| Formula | Space group | Functional | Shear modulus [GPa] | Young's modulus [GPa] | Poisson ratio | Density [g/cm³] | Hydrostatic bulk modulus [GPa] | Universal anisotropy index | measured |
|---|---|---|---|---|---|---|---|---|---|
| post-perovskite SnCaO3 | - | DFT (r2SCAN) | 78.2 | 200 | 0.28 | 5.64 | 148 | 0.68 | SnCaO3 (Pnma): shear modulus = 88 GPa (powder, ultrasonic interferometry), bulk modulus = 167.2 GPa (powder, ultrasonic interferometry); SnCaO3 (perovskite type, Pnma): density = 5.572 g/cm³ (X-ray cell volume) |
| Sr3La3MgTe8 | R-3m | r²SCAN+rVV10 | 21.8 | 55.5 | 0.27 | 5.20 | 40.7 | 1.7 | - |